First-principles data

AlB2N3 [Cmc21], +3% biaxial strain in the (001) plane, other dimensions held | mBJ | computed smallest direct gap: 5.546 eV
InScCs₂I₄Br₂ [No. 2] | LC-ωPBE | computed smallest direct gap: 7.478 eV
TlCaSeI [No. 160] | r2SCAN+rVV10 | computed smallest direct gap: 2.886 eV
LaNa₂O₆I [No. 148], (112̄0) biaxial strain, ε∥ = +2%, ε⊥ = 0 | DFT (LDA) | computed smallest direct gap: 2.388 eV
Al₆ScInN₈ [No. 156] | HISS | computed smallest direct gap: 3.259 eV
GaNaAs [No. 12], shear strain of +2.25% between the [001] and [010] directions | hybrid DFT (HSE06) | computed smallest direct gap: 0.957 eV | strain-induced change in total energy: 0.510 meV atom⁻¹ | shear stress τ: 0.309 GPa
cubic boron phosphide, uniaxial ε_[001] = -3.6%, ε⊥ = 0 | WC | computed smallest direct gap: 3.132 eV; vs experimental value: BP (F-43m): smallest direct gap = 4.25 eV (film, photo- and electroreflectance)
Zn₂Mg₃O₅ [No. 166], external pressure of 2 GPa | GW (G₀W₀@r2SCAN) | computed smallest direct gap: 5.405 eV